Crystal, Symmetry, System, Method, Cell volume per atom [Å^3/atom], experiment
Cu3Ge, "I4/mmm, No. 139", -, r2SCAN+SOC, 12.4, -
Sc2TaNbGe2, P-4m2, -, PBEsol, 18.5, -
WSe3, "Im-3, No. 204", biaxially strained by -2% in the (001) plane, GFN1-xTB (tight binding), 20.0, -
L12 Pd3Pt, -, biaxially strained by -3% in the (001) plane, LDA, 14.0, -
Pt2ZrHfSe4Te4, "Cm, No. 8", -, r2SCAN+D3(BJ), 25.8, -
Nb3TaN4O4, "Cm, No. 8", -, HSE06, 13.3, -
hexagonal diamond Si, -, -, HSE06, 20.1, Si (Fd-3m): volume 20.02 Å³/atom (diffraction)
B4PBiSb2, "R3m, No. 160", -, r2SCAN, 17.1, -
RuAsTe, "P2_1/c, No. 14", -, MACE-MPA-0 (machine-learned potential), 20.3, -
wurtzite CdTe, -, biaxially strained by +1.5% in the (11-20) plane, PET-OMat-S (machine-learned potential), 37.0, unstrained CdTe (F-43m): volume 34.01 Å³/atom (diffraction)
BaCaOS, P63mc, -, PBEsol, 25.1, -
Ag3Na3As2, "R-3m, No. 166", -, MS1, 23.2, -
α-Pt2Si, -, biaxially strained by -2.4% in the (100) plane, BLYP, 16.5, unstrained Pt2Si (I4/mmm): volume 15.49 Å³/atom (diffraction)
NbSiBi, "P4/nmm, No. 129", -, PET-MAD-S 1.6 (machine-learned potential), 19.6, -
InRuMg2, "P6_3/mmc, No. 194", -, MACE-MPA-0 (machine-learned potential), 19.9, -
ZrNbIn, I4mm, -, HSE06, 20.7, -